crystal	space group	case	method	remark	result	measured
RbUF6	R-3	-	PBEsol	-	formation energy from the elements -3.4 eV per atom	RbUF6 (C2/m): formation enthalpy = -2720 kJ/mol (298.15 K, solution calorimetry)
YSc2Sb3	I4/mmm	-	PBEsol	-	bulk modulus B_0 69 GPa	-
orthorhombic As3 Ga7 N3 Sb1	Imm2, no. 44	+1% [100] uniaxial strain	PET-MAD-S 1.6 (machine-learned potential)	-	E_strain 0.592 meV per atom; σ_uniaxial (tensile > 0) 1.129 GPa	-
M-type gadolinium orthotantalate	C2/c, no. 15	-	PBEsol	-	formation energy from the elements -3.3 eV per atom	-
hexagonal Mo1 P2 V1	P63/mmc, no. 194	-	LDA	-	DOS near E_F (about ±0.2 eV) 0.508 states/eV per atom	-
orthorhombic Ge1 La1 Mn1	Pmmn, no. 59	90° spin-spiral state	r²SCAN	doubtful	cell volume per atom 23 Å³ per atom	-
VIn2AlO6	R3	-	CHGNet 0.3.0 (machine-learned potential)	-	minimum optical phonon frequency ω_min at the Γ point (imaginary modes negative) 114.3 1/cm	-
Na2TaVS4	P-6m2	-	PBEsol	-	optical absorption threshold at 10 per micron 1.337 eV; R at 589 nm 37.70 %; index of refraction n for 589 nm light 2.757; k at 589 nm 1.894; index of refraction n for 193 nm light 2.142; k at 193 nm 1.694	-